According to r2SCAN+SOC, Zr2N in P-3m1 has an average volume per atom of 16 A^3/atom.
According to LDA, orthorhombic PtSi has an average volume per atom of 15 A^3/atom. In experiments on it, the volume is 14.95 Å³/atom (diffraction).